ZrAgZnSn [Pmmm]
functional: r²SCAN+rVV10
near-Fermi-level density of states (DOS, window half-width ≈ 0.4 eV): 0.333 states/eV per atom

HfCa6Se2S6 [Fm-3m]
functional: DFT-r2SCAN
volume: 25.1 Å³/atom

Al2GaPSb2 [P3m1]
functional: optB86b-vdW
theoretical energy gap between occupied and unoccupied states: 0.000 eV

Ca2CuFeO3Se [P4/nmm], (100) surface, 3.8 Å film
functional: MACE-MPA-0 (machine-learned potential)
γ_surf: 0.58 J m-2

ordered Hf0.75Zr0.25O2 [Pm], F_{O} (site 2 of 8), substitution level 1/16
functional: DFT-HSE06
remark: doubtful: it includes the strain energy of another functional's geometry
substitutional energy: 1.47 eV

SnMgK2Te4(100) surface [I-42m], 17.1 Å thick layer
functional: DFT-r2SCAN
theoretical electronic band gap: 1.49 eV

lithium peroxide [C2/m], Mg_{Li}, with 12.5% magnesium
functional: WC
remark: doubtful
theoretical widest band gap in the vicinity of the Fermi level: 2.136 eV
experiment: undoped LiO (P63/mmc): optical gap 3.0 eV (powder, 295 K, UV/Vis diffuse reflectance)

In2AgCa3(110) surface [P4/mmm], 5.2 Å thick layer
functional: DFT-r2SCAN
remark: doubtful
near-Fermi-level density of states (DOS, window half-width ≈ 0.2 eV): 0.501 states/eV per atom